According to revPBE0, zircon-type ScVO₄ (space group I4₁/amd) has a calculated widest gap near the Fermi level of 5.026 eV and a calculated gap between filled and empty levels of 5.026 eV. Experimentally, ScVO4 (I41/amd) has an optical gap of 3.49 eV (77 K, lowest band of the luminescence excitation spectrum).
According to LAK, the Te_{Sn} defect in antiperovskite Ca₃SnO (substituted fraction x = 1/7) (remark: doubtful: it includes the strain energy of another functional's geometry) has a substitution energy of 0.22 eV.
At the r²SCAN level, the Sn_{Ge} defect (site 1 of 2) in IrPd₃Ge₂Si₂ (space group Pm) (substituted fraction x = 1/8) shows a lattice constant a of 5.633 Å, a lattice constant b of 3.535 Å, a lattice constant c of 6.233 Å, a mean distance from the doped site to its 8 nearest neighbours of 2.708 Å and a change in volume per atom of 1.486 %.
At the PBEsol level, a neutral Os vacancy in BaOs4Sb12 (space group Im-3) (34-atom cell) shows a density of states within about 0.4 eV of the Fermi level of 0.487 states/eV per atom.
At the r²SCAN level, the Al_{Si} defect in Ge₂Si (space group P31m) (substituted fraction x = 1/12) shows a lattice constant a of 6.829 Å, a lattice constant c of 6.511 Å, a mean distance from the doped site to its 4 nearest neighbours of 2.437 Å and a change in volume per atom of 0.601 %.
According to HSE06, Pd₄S (space group P4̄2₁c) has a volume of 14.8 Å³/atom.
According to PET-MAD-S 1.6 (machine-learned potential), Cd₄HgSeTe₄ (space group Cm) (remark: without LO-TO splitting) has a highest zone-center phonon of 177 cm-1.
At the HSE06 level, Li2SnS2Se (space group Cmc21) shows a hole mass (harmonic mean over directions) of 0.737 m_e.
According to PET-OMAD-S (machine-learned potential), a (110)-oriented surface of HfZr₄N (space group P1̄) (slab thickness = 7.4 Å) has a surface energy of 1.78 J/m2.
At the PBEsol level, a (0001)-oriented slab of Ag₄Cu (roughly 11 Å in thickness, a {111} face of the cubic parent, outermost silver substituted with lithium) shows a calculated band gap of 0.00 eV.
According to r²SCAN, a freestanding sheet of Ni₂AsSe₂ (space group P6₃/mmc) (4L) has a work function of 5.35 eV.
According to r²SCAN, a (101̄1)-oriented surface of BaSi₂ (space group P6/mmm) (slab thickness = 8.7 Å) has a work function of 3.04 eV.
At the HSE06 level, W substituting for Ti in ilmenite NiTiO3 (space group R-3) (1 in 8) (remark: not the ground state; doubtful: it includes the strain energy of another functional's geometry) shows a substitution energy of 5.17 eV.
At the r²SCAN+D3(BJ)-ATM+SOC level, the V_{Ga} (q = 0) defect in LaZn₂GaGe (space group P4/nmm) (40-atom simulation cell) shows a density of states within about 0.4 eV of the Fermi level of 0.242 states/eV per atom.
At the PBEsol level, Hf substituting for Cd in stannite Cu2CdGeSe4 (space group I-42m) (1 in 4) (remark: doubtful: the moment doesn't fit the electron count, so bands are partly filled on this k-mesh) shows a net spin moment of the cell of 0.501 μB and a largest spin moment on one atom of 0.088 μB.
At the HSEsol level, a (010)-oriented surface of FeNb₂O₆ (space group C2/m) (slab thickness = 5.6 Å) shows an electron affinity of 2.79 eV.
At the LDA level, a (100)-oriented slab of Ti₂MoAl₃ (around 8 Å in thickness, indices relative to the ordered structure's axes, outermost Al exchanged for Si) shows a work function of 4.02 eV.
According to v2-sregTM, a (010)-oriented surface of Ca₂YAu₃ (space group Cmmm) (slab thickness = 15.2 Å) has a work function of 3.06 eV.
According to HSE06, the (100) surface of Sc4Ge2O (space group I4/mmm) (10.3 Å film) has a work function of 3.28 eV.
At the LDA level, the (010) surface of Ca2CdAs2 (space group Cmc21) (16.2 Å film) shows an ionization potential of 3.38 eV.
At the HISS level, a (010)-oriented surface of CuHgSI (space group Pna2₁) (slab thickness = 8.3 Å) shows a calculated band gap of 2.52 eV.
According to r²SCAN+D3(BJ), a neutral N interstitial in TiTe (space group P4/nmm) (32-atom cell) has a largest shift of a host atom of 0.212 Å.
According to r²SCAN, a (100)-oriented surface of MgY₄In₃ (space group I4/mmm) (slab thickness = 10.5 Å) has a density of states within about 0.2 eV of the Fermi level of 0.743 states/eV per atom.
At the PET-OMAD-S (machine-learned potential) level, BaMg₆Ag₂Au₂ (space group Amm2) shows a bulk modulus of 52 GPa.